DFT results

[DFT (r2SCAN)] brizziite (sodium antimonate): mean electron mass = 0.42 electron masses
[DFT (r2SCAN)] YGa3 (space group Pm-3m): density = 6.46 g/cm³, energy above competing phases = 50 meV/atom, cohesive energy = 3.70 eV/atom, states at Fermi level = 0.43 per eV per atom
[r²SCAN+D4] platinum diselenide (PtSe2) (space group R-3m): highest vibration at Γ, without the longitudinal shift = 231 cm⁻¹, frequency of the strongest Raman line = 178 cm⁻¹, scattering efficiency of the strongest Raman line above 50 cm⁻¹ = 25856.0 10⁻⁹ per cm and steradian, scattering efficiency of all the Raman lines above 50 cm⁻¹, longitudinal ones aside = 42522.6 10⁻⁹ per cm and steradian, share of the strongest Raman line in the area of all above 50 cm⁻¹, longitudinal ones aside = 61 %
[DFT (r2SCAN)] RbSbP2Se6 (space group P2_1): calculated least direct gap = 2.18 eV
[r²SCAN+rVV10] cubic lanthanum dihydride: volume = 15.0 Å³ per atom [experiment: volume = 15.00 Å³/atom (diffraction)]
[hybrid DFT (HSE06)] KAgS (potassium silver sulfide) (space group Cmcm): net moment = 0.00 μB per atom
[hybrid DFT (HSE06)] BaHgO2 (barium mercury oxide) (space group Pnnm): calculated least direct gap = 4.36 eV, calculated band gap with spin-orbit coupling = 3.95 eV
[r²SCAN+U] KCoO2 (potassium cobalt oxide) (space group P4/nmm): energy of formation = -1.44 eV per atom
[DFT (r2SCAN)] YAgO2 (space group R-3m): energy of formation = -2.48 eV per atom
[DD-r²SCANH with spin-orbit coupling] K5Br7 (potassium bromide) (space group C2/m): calculated band gap = 4.90 eV
[DFT (PBEsol)] KAlTiO4 (potassium aluminum titanium oxide) (space group Pnn2): volume = 16.0 Å³ per atom
[DFT (r2SCAN)] ScHfNiIr5 intermetallic (space group P4/mmm): net moment = 0.00 μB per atom
[DFT (r2SCAN)] sodium triniobate (NaNb3O8) (space group Cm): electronic permittivity = 4.84, lowest optical vibration at Γ = 47 cm⁻¹, highest vibration at Γ, with the longitudinal shift = 982 cm⁻¹, mean frequency of the polar vibrations = 81 cm⁻¹
[rev-vdW-DF2] SbBO3 (space group P2_1): calculated band gap = 3.73 eV
[DFT (r2SCAN)] Na2Zn(N3)4 (space group I-42m): density = 2.17 g/cm³, energy above competing phases = 218 meV/atom, cohesive energy = 3.93 eV/atom
[DFT (r2SCAN)] antimony telluroiodide (SbTeI) (space group Pnma): electronic permittivity = 11.20
[DFT (r2SCAN)] vanadium(V) oxide (V2O5) (space group I4/m), spin polarization neglected: energy of formation = -2.43 eV per atom [experiment: V2O5 (Pmmn): formation enthalpy = -1551 kJ/mol (powder, 298 K, standard enthalpy quoted from the CRC Handbook)]
[r²SCAN, from the Fermi surface] Nb2MoO3 (niobium molybdenum oxide) (space group P4/mmm): mean plasma frequency = 4.53 eV
[HSE06 with spin-orbit coupling] chalcopyrite zinc tin phosphide (space group I-42d): spin splitting at the conduction edge in HSE06 = 0.000 meV, band gap with spin-orbit coupling in HSE06 = 1.71 eV, spin splitting at the valence edge in HSE06 = 0.000 meV, split-off energy of the valence edge in HSE06 = 0.104 eV, Rashba coefficient of the conduction edge in HSE06 = 0.01 eV Å, Rashba coefficient of the valence edge in HSE06 = 0.01 eV Å [experiment: band gap = 1.45 eV (chalcopyrite, 300 K, direct, undoped)]
[DD-r²SCANH with spin-orbit coupling] CaMgGe2O6 (space group R3): calculated band gap = 7.09 eV
[r²SCAN, Reuss's bound at 300 K] LaEu3Pd4 (space group Im-3m): Reuss bulk modulus at 300 K by r2SCAN = 61 GPa
[DFT (r2SCAN)] chalcopyrite copper aluminum disulfide: mean electron mass = 0.40 electron masses [experiment: electron mass = 0.12 m_e (single crystal, exciton reflectivity analysis)]
[DFT (r2SCAN)] Li2PtH2 (lithium platinum hydride) (space group Immm), wavelength: 633, thickness: 10: redness a* = -2, yellowness b* = 5, chroma C* = 5, share of sunlight that a flat surface absorbs = 40 %, transmittance of daylight through a film 10 nm thick = 77 %, width of the hyperbolic range of photon energy = 2.70 eV
[r²SCAN with independent particles and HSE06's gap, at long wavelengths] Cs2CdTiSe4 (space group Imm2): long-wave birefringence by independent particles = 0.103, long-wave refractive index by independent particles = 2.11